Calculated properties

tetragonal TaMnCu6 [P4/mmm], in the TaMnNi6 lattice by DFT (PBEsol) => magnetization M 0.43 Bohr magnetons per atom
tetragonal NbCo3Si2 [P4/mmm] by DFT (PBEsol) => magnetization M 0.11 Bohr magnetons per atom
hexagonal BaMoSe3 [P6_3/mmc], external pressure of 4 GPa by AM05 => magnetization M 0.25 Bohr magnetons per atom
cubic Ge2MnReO6 [Fm-3m] by DFT (PBEsol) (remark: doubtful) => magnetization M 0.14 Bohr magnetons per atom
chi-WCo3, (0001) plane strained biaxially by -2.4% by DFT (r2SCAN) => magnetization M 0.45 Bohr magnetons per atom
trigonal Mn2FeCoNi2 [P3m1] by DFT (r2SCAN) => magnetization M 2.25 Bohr magnetons per atom
VRuCoGa [F-43m] by DFT (PBEsol) => magnetization M 0.24 Bohr magnetons per atom; vs experiment: VRuCoGa (alloy, Pm-3m): saturation moment per atom = 0.21 μB (5 K, VSM magnetisation isotherm up to 40 kOe)
trigonal Na2IrF6 [P-31m] by DFT (PBEsol) => magnetization M 0.11 Bohr magnetons per atom
orthorhombic LaMnGe [Pmmn], AFM ↑↓↑↓ by hybrid DFT (HSE06) => magnetization M 0.00 Bohr magnetons per atom
tetragonal Co3Si2 [P4/mmm], in the Co3Al2 lattice by DFT (PBEsol) => magnetization M 0.54 Bohr magnetons per atom
monoclinic VFe2Pt2 [C2/m], under uniaxial strain of +2% in the [010] direction by DFT (PBEsol) (remark: doubtful) => magnetization M 0.88 Bohr magnetons per atom
cubic ErPdAs [F-43m], in the ErPdSb lattice by DFT (PBEsol) => magnetization M 0.91 Bohr magnetons per atom
Cr4Co2CAs [P-3m1], on the lattice of Cr4Zn2CAs by DFT (r2SCAN) => magnetization M 1.58 Bohr magnetons per atom
tetragonal CoPtPdCu [P4mm], uud state by AM05 => magnetization M 0.24 Bohr magnetons per atom
Pb2YFe3O8 [P4/mmm] by hybrid DFT (HSE06) => magnetization M 1.07 Bohr magnetons per atom
trigonal MnSe [P-3m1], (0001) plane strained biaxially by +1% by rev-vdW-DF2 => magnetization M 0.00 Bohr magnetons per atom
monoclinic Mo4ReS9Te [Cm], (001) plane strained biaxially by -2.4% by HSE03 => magnetization M 0.05 Bohr magnetons per atom
cubic ZrRuCo4 [F-43m], biaxially strained by +2% in the (001) plane, cell otherwise fixed by DFT (r2SCAN) => magnetization M 1.29 Bohr magnetons per atom
orthorhombic VFeAs2 [Pmc2_1] by PBEsol+SOC => magnetization M 0.45 Bohr magnetons per atom
hexagonal CuFeO2 [P6_3/mmc], up-up-down-down antiferromagnetic order by DFT (PBEsol) => magnetization M 0.00 Bohr magnetons per atom; vs experiment: CuFeO2 (delafossite, rhombohedral, R-3m): saturation moment per atom = 1.25 μB (powder, in a saturating field, 8 K, pulsed-field magnetization)
UNCl [P4/nmm] by hybrid DFT (HSE06) => magnetization M 0.67 Bohr magnetons per atom
tetragonal URh2Ge2 [I4/mmm], under uniaxial strain of +0.8% in the [100] direction by hybrid DFT (HSE06) => magnetization M 0.00 Bohr magnetons per atom
orthorhombic MnCo5Ga6 [Immm] by DFT (PBEsol) => magnetization M 0.07 Bohr magnetons per atom
triclinic MnSeSN3Cl2 [P-1] by r2SCAN+rVV10 => magnetization M 0.25 Bohr magnetons per atom
tetragonal TiAu6Zn [P4/mmm] by hybrid DFT (HSE06) (remark: doubtful: it relaxed to a cell whose proportions differ from the given one's by over 8%) => magnetization M 0.25 Bohr magnetons per atom
FeCo3Pt [P21/m] by DFT (r2SCAN) => magnetization M 1.74 Bohr magnetons per atom
Cr3Ni2 [P4/mmm] by DFT (r2SCAN) (remark: doubtful) => magnetization M 1.60 Bohr magnetons per atom
tetragonal CrGaBr2F [P4/mmm], AFM, alternating (001) planes by TASK => magnetization M 0.00 Bohr magnetons per atom
monoclinic Hf2Fe7 [C2/m] by DFT (r2SCAN) => magnetization M 1.66 Bohr magnetons per atom
rhombohedral SrFeBi2O6 [R3], under uniaxial strain of +3% in the [0001] direction by hybrid DFT (HSE06) => magnetization M 0.40 Bohr magnetons per atom
Fe7Ge [I4/mmm] by MS0 => magnetization M 2.26 Bohr magnetons per atom
LiCaFeO3 [C2] by DFT (r2SCAN) => magnetization M 0.00 Bohr magnetons per atom